Simulation summary

Task: estimate the PBE+D3(BJ) result for β-GaS ((0001) biaxial strain, ε = +1.5%).
Answer: a-axis length 3.641 angstrom, c lattice constant 15.30 angstrom, calculated density 3.850 g/cm³, average nearest-neighbor distance ⟨d_NN⟩ 2.356 angstrom, shortest Ga nearest-neighbour distance 2.356 angstrom and maximum first-shell bond length around gallium 2.449 angstrom
As measured, unstrained GaS (GaS type, P63/mmc) has a = 3.585 Å. As measured, unstrained GaS (P63/mmc) has a density of 3.86 g/cm³ (298 K).

Q: What does PBEsol give for YScN2 [C2/m]?
A: The a-axis length is 10.95 angstrom, the b is 3.305 angstrom, the c lattice constant is 5.740 angstrom, the calculated density is 5.257 g/cm³, the average nearest-neighbor distance ⟨d_NN⟩ is 2.285 angstrom and the β (conventional cell) is 100.1 °.

Task: estimate the PBEsol result for BiAgCs2Br6 [P4/mmm, No. 123].
Answer: a-axis length 5.613 angstrom, c lattice constant 11.40 angstrom, calculated density 4.910 g/cm³ and average nearest-neighbor distance ⟨d_NN⟩ 2.978 angstrom

Q: What does PBEsol give for ordered InAl0.5Ga0.5O3 [Cm, No. 8] ((100) biaxial strain, ε = -1.5%)?
A: The a-axis length is 13.09 angstrom, the b is 3.149 angstrom, the c lattice constant is 5.871 angstrom, the calculated density is 5.894 g/cm³, the average nearest-neighbor distance ⟨d_NN⟩ is 1.864 angstrom and the shortest O nearest-neighbour distance is 1.759 angstrom.

Task: estimate the r2SCAN result for Nb3Hf3C4 [P3m1, No. 156].
Answer: a-axis length 3.232 angstrom, c lattice constant 15.75 angstrom, calculated density 10.05 g/cm³, average nearest-neighbor distance ⟨d_NN⟩ 2.203 angstrom, shortest C nearest-neighbour distance 2.146 angstrom and maximum first-shell bond length around carbon 2.338 angstrom

Task: estimate the PBE result for MgZrTa2O8 [Cm] (+2% biaxial strain in the (001) plane).
Answer: a-axis length 16.23 angstrom, b 3.813 angstrom, c lattice constant 5.194 angstrom, calculated density 6.258 g/cm³, average nearest-neighbor distance ⟨d_NN⟩ 1.961 angstrom and shortest Mg nearest-neighbour distance 2.065 angstrom

Q: What does PBEsol give for IrNiSi2 [P2_1, No. 4] (under 12 GPa)?
A: The a-axis length is 4.478 angstrom, the b is 4.583 angstrom, the c lattice constant is 4.559 angstrom, the calculated density is 10.90 g/cm³, the average nearest-neighbor distance ⟨d_NN⟩ is 2.342 angstrom and the ⟨d⟩ from the Ir site to its 13 NNs is 2.620 angstrom.

Q: What does LDA give for Fe3NiB2 [Fmm2]?
A: The a-axis length is 4.092 angstrom, the b is 6.929 angstrom, the c lattice constant is 7.033 angstrom, the calculated density is 8.255 g/cm³, the average nearest-neighbor distance ⟨d_NN⟩ is 2.088 angstrom and the shortest Fe nearest-neighbour distance is 2.097 angstrom.

Task: estimate the PBEsol result for ordered GaP0.8Sb0.2 [I-4m2, No. 119].
Answer: a-axis length 3.940 angstrom, c lattice constant 27.86 angstrom, calculated density 4.565 g/cm³ and average nearest-neighbor distance ⟨d_NN⟩ 2.394 angstrom

Q: What does rev-vdW-DF2 give for Nb2W2Se5Te3 [P3m1]?
A: The a-axis length is 3.460 angstrom, the c lattice constant is 26.61 angstrom, the calculated density is 8.011 g/cm³ and the average nearest-neighbor distance ⟨d_NN⟩ is 2.628 angstrom.

Task: estimate the PBE result for a sheet of Ga3TeS2 (+1.5% uniaxial strain in its plane, at right angles to a shortest lattice vector).
Answer: a-axis length 3.806 angstrom, b 19.96 angstrom, average nearest-neighbor distance ⟨d_NN⟩ 2.435 angstrom, distance between the outermost atomic planes 5.337 angstrom, shortest S nearest-neighbour distance 2.380 angstrom and maximum first-shell bond length around sulfur 2.412 angstrom

Task: estimate the r2SCAN+D3(BJ) result for As2AlB3N6 [P3m1, No. 156] (under 4 GPa).
Answer: a-axis length 2.634 angstrom, c lattice constant 19.92 angstrom, calculated density 4.068 g/cm³, average nearest-neighbor distance ⟨d_NN⟩ 1.748 angstrom, shortest B nearest-neighbour distance 1.521 angstrom and maximum first-shell bond length around boron 1.521 angstrom

Q: What does PBEsol give for a sheet of BiSb3Se2Te4?
A: The a-axis length is 4.183 angstrom, the b is 7.257 angstrom, the average nearest-neighbor distance ⟨d_NN⟩ is 2.969 angstrom, the distance between the outermost atomic planes is 7.091 angstrom, the shortest Te nearest-neighbour distance is 2.938 angstrom and the maximum first-shell bond length around tellurium is 3.041 angstrom.

Task: estimate the PBE result for Os [P6_3/mmc, No. 194].
Answer: a-axis length 2.753 angstrom, c lattice constant 4.348 angstrom, calculated density 22.13 g/cm³, average nearest-neighbor distance ⟨d_NN⟩ 2.693 angstrom, shortest Os nearest-neighbour distance 2.693 angstrom and maximum first-shell bond length around osmium 2.753 angstrom
Measurements on it find a = 2.74, c = 4.32 Å (hcp, 298 K) and a density of 22.61 g/cm³ (hexagonal).

Q: What does r2SCAN give for Mo3W2Nb [C2/m, No. 12]?
A: The a-axis length is 9.522 angstrom, the b is 4.512 angstrom, the c lattice constant is 5.500 angstrom, the calculated density is 12.86 g/cm³, the average nearest-neighbor distance ⟨d_NN⟩ is 2.744 angstrom and the β (conventional cell) is 125.1 °.

Task: estimate the PBE result for orthorhombic NiTiSi ((001) biaxial strain, ε = -2%).
Answer: a-axis length 6.036 angstrom, b 3.590 angstrom, c lattice constant 7.131 angstrom, calculated density 5.788 g/cm³, average nearest-neighbor distance ⟨d_NN⟩ 2.380 angstrom and shortest Ni nearest-neighbour distance 2.296 angstrom
As measured, NiTiSi (Pnma) has a = 6.139 Å (powder, Guinier X-ray diffraction, on the paper's own axes).

Q: What does PBEsol give for Al4Mo [Immm, No. 71] (under 2 GPa)?
A: The a-axis length is 4.246 angstrom, the b is 5.513 angstrom, the c lattice constant is 7.360 angstrom, the calculated density is 3.930 g/cm³, the average nearest-neighbor distance ⟨d_NN⟩ is 2.512 angstrom and the ⟨d⟩ from the Al site to its 7 NNs is 2.643 angstrom.
When Al4Mo (Cm) at ambient pressure is measured, the density is 4.287 g/cm³ (X-ray).

Task: estimate the r2SCAN+D3(BJ) result for ordered W0.25Mo0.75Te2 [Pm, No. 6].
Answer: a-axis length 6.311 angstrom, b 3.499 angstrom, c lattice constant 14.03 angstrom, calculated density 8.006 g/cm³, average nearest-neighbor distance ⟨d_NN⟩ 2.735 angstrom and β (conventional cell) 92.56 °

Q: What does PBEsol give for SnFeMo [P6_3/mmc, No. 194]?
A: The a-axis length is 4.463 angstrom, the c lattice constant is 5.319 angstrom, the calculated density is 9.791 g/cm³, the average nearest-neighbor distance ⟨d_NN⟩ is 2.604 angstrom, the shortest Mo nearest-neighbour distance is 2.659 angstrom and the maximum first-shell bond length around molybdenum is 2.900 angstrom.

Task: estimate the PBEsol result for VZrHfN3 [P3m1, No. 156] (remark: doubtful).
Answer: a-axis length 3.125 angstrom, c lattice constant 7.484 angstrom, calculated density 9.514 g/cm³ and average nearest-neighbor distance ⟨d_NN⟩ 2.165 angstrom

Q: What does PBEsol give for Ta3NaO8 [Pmmn, No. 59] (+2.4% uniaxial deformation along [010])?
A: The a-axis length is 3.786 angstrom, the b is 8.975 angstrom, the c lattice constant is 10.18 angstrom, the calculated density is 6.660 g/cm³, the average nearest-neighbor distance ⟨d_NN⟩ is 1.905 angstrom and the shortest Ta nearest-neighbour distance is 1.772 angstrom.

Task: estimate the PBE+U result for VSnFeO6 [P4_2nm, No. 102].
Answer: a-axis length 4.688 angstrom and c lattice constant 9.157 angstrom

Q: What does PBE give for Ni4AgZn5 [P4/mmm] (+0.75% uniaxial strain along [110])?
A: The a-axis length is 2.752 angstrom, the c lattice constant is 17.02 angstrom, the calculated density is 8.625 g/cm³, the average nearest-neighbor distance ⟨d_NN⟩ is 2.537 angstrom, the shortest Ag nearest-neighbour distance is 2.752 angstrom and the maximum first-shell bond length around silver is 2.865 angstrom.

Q: What does PBE give for SnFeCu2 [Amm2, No. 38]?
A: The a-axis length is 4.399 angstrom, the b is 5.417 angstrom, the c lattice constant is 9.655 angstrom, the calculated density is 8.710 g/cm³, the average nearest-neighbor distance ⟨d_NN⟩ is 2.612 angstrom and the shortest Cu nearest-neighbour distance is 2.525 angstrom.